- MnCdSSe (space group No. 156), (10$\bar{1}$0)-layered antiferromagnetic order: vdW-DF-C09 (remark: doubtful: it includes the strain energy of another functional's geometry) ΔE vs. FM start -149.5 meV per Mn atom
- FeB-type TiSi (space group Pnma), -0.75% biaxial strain in the (001) plane: DFT (PBE) longest Si–X distance (X = first-shell neighbor) 2.763 Å, strain perpendicular to the (001) plane 0.380 %
- Ga$_2$In$_3$P$_4$As (space group No. 160): DFT (PBE) volume per atom 24.8 Å³ per atom
- SnSi$_3$C$_4$ (space group No. 156), (0001) in-plane biaxial strain of +2%: GFN1-xTB (tight binding) strain energy 13.79 meV per atom, ⟨σ$_∥$⟩ (tension positive) 9.069 GPa
- TaMoSe$_4$ (space group No. 187): LDA (VWN) calculated E$_g$ 0.00 eV
- GaInSSe (space group No. 156): r²SCAN+D4 calculated E$_g$ 1.07 eV
- HgPbSSe (space group No. 156), at 2 GPa: DFT (PBE) length of lattice vector a 4.362 Å, length of lattice vector c 23.27 Å, density ρ 6.740 g/cc, mean nearest-neighbour distance 2.692 Å, ⟨d⟩ from the Hg site to its 4 NNs 2.659 Å
- zirconium titanate (ZrTiO$_4$) (space group No. 119), (001) in-plane biaxial strain of +1%: DFT (PBE) calculated E$_g$ 2.19 eV; vs lab value: unstrained ZrTiO4 (alloy, Pbcn): band gap = 3.65 eV (diffuse reflectance at room temperature)
- Bi$_2$Hg$_3$S$_2$Cl$_8$ (space group No. 12), (001) in-plane biaxial strain of -2%: PBE0@PBE calculated E$_g$ 4.81 eV; vs lab value: unstrained Bi2Hg3S2Cl8 (C2/m): optical gap = 3.26 eV (at an unstated temperature, by optical measurement)
- PdPt$_3$Ge$_2$Si$_2$ (space group No. 6), uniaxial [100] strain of -1.6%: DFT (r2SCAN) calculated E$_g$ 0.00 eV
- BiAg$_2$SrP (space group No. 107): DFT (LDA) calculated E$_g$ 0.00 eV
- LiSrMn2F8 (space group I422): PBE+U maximum local spin moment 4.320 μ_B
- NiMnNa$_{14}$O$_9$ (space group No. 143): PBE+U calculated gap between occupied and unoccupied bands at the sampled k-points (may overestimate the band gap, reported as 0 below 0.1 eV) 0.95 eV
- thortveitite-type cadmium pyrovanadate, (001) in-plane biaxial strain of -1.2%: DFT (r2SCAN) directional harmonic mean hole mass ⟨1/m$_h$*⟩⁻¹ 2.105 mₑ, strain energy 1.275 meV per atom, ⟨σ$_∥$⟩ (tension positive) -1.066 GPa
- VTiS$_4$, free-standing 2D crystal: DFT (PBEsol) mean nearest-neighbour distance 2.356 Å, thickness d from the bottommost to the topmost atom 2.935 Å, length of lattice vector a 3.232 Å, b-axis lattice constant 5.602 Å, ⟨d⟩ from the Ti site to its 6 NNs 2.389 Å
- Al$_3$Ga$_3$In$_2$N$_8$ (space group No. 6): PET-OMat-S (machine-learned potential) E$_f$ -0.66 eV per atom
- NaAgTe (space group P4/nmm): DFT (LDA) K$_0$ 38 GPa
- rock-salt nickelous oxide, (001) in-plane biaxial strain of +1.5%: LDA (VWN) (remark: not the ground state) net magnetic moment μ 0.00 μB/atom
- antiperovskite Fe$_3$NiN: DFT (LDA) DOS near E$_F$ (about ±0.2 eV) 1.391 states/eV per atom, spin polarization near E$_F$ -40.94 %, maximum local spin moment 1.765 μ_B
- HfZrCl8 (space group P2), at 4 GPa: PBE+rVV10L calculated E$_g$ 3.17 eV
- RuZrHf$_2$N$_4$ (space group No. 47), (001) in-plane biaxial strain of -0.8%: revTPSS DOS near E$_F$ (about ±0.2 eV) 0.341 states/eV per atom
- Cu$_2$Ca$_3$O$_4$Cl$_2$ (space group No. 139), uniaxial [001] strain of -2.4%: r²SCAN+D3(BJ)-ATM calculated E$_g$ 0.00 eV; vs lab value: unstrained Cu2Ca3O4Cl2 (I4/mmm): band gap = 1.4 eV (single crystal, 77 K, scanning tunnelling spectroscopy)
- VLuS$_4$ (space group No. 141), uniaxial [110] strain of -2%: DFT (r2SCAN) directional harmonic mean hole mass ⟨1/m$_h$*⟩⁻¹ 1.170 mₑ, strain energy 0.943 meV per atom, longitudinal stress in uniaxial tension (+) or compression (−) -0.569 GPa
- PtRb$_2$C$_2$ (space group No. 164), fixed K$_2$PtC$_2$ cell: HSE06@PBE calculated E$_g$ 2.07 eV
- GeBi4Te7 (space group P-3m1): rev-vdW-DF2 density ρ 7.476 g/cc, mean nearest-neighbour distance 3.082 Å, length of lattice vector a 4.389 Å, length of lattice vector c 23.99 Å, ⟨d⟩ from the Bi site to its 6 NNs 3.176 Å; vs lab value: density = 7.61 g/cm³ (hexagonal), a = 4.36, c = 23.92 Å (powder XRD)
- FeRb$_3$F$_6$ (space group No. 225): PBE+U net magnetic moment μ 0.50 μB/atom
- GaBiS$_3$, free-standing 2D crystal: PBE+D3(BJ) (remark: doubtful: it includes the strain energy of another functional's geometry) E$_f$ -0.44 eV per atom
- SnSSe (space group No. 156): PBE+D3(BJ) K$_0$ 34 GPa
- GeCSi$_{10}$ (space group No. 8), under +2.25% shear between [010] and [001]: GFN1-xTB (tight binding) strain energy 1.164 meV per atom, stress in shear 0.813 GPa
- PtHfSe$_4$ (space group No. 12): r²SCAN+D3(BJ) min. Pt–1NN distance 2.540 Å, longest Pt–X distance (X = first-shell neighbor) 2.556 Å
- AgAuCl2 (space group R-3m): PET-OMat-S (machine-learned potential) (remark: doubtful: it relaxed to a cell whose proportions differ from the given one's by over 8%; without LO-TO splitting) maximum zone-center phonon frequency (no LO-TO splitting) 179 cm^-1
- Bi$_2$NaKO$_6$ (space group No. 146), fixed KNaNb$_2$O$_6$ cell: DFT (PBE) (remark: doubtful: the result may have an error that comes from the set-up or the analysis) d$_{avg}$ (Bi site to first-shell neighbours) 2.093 Å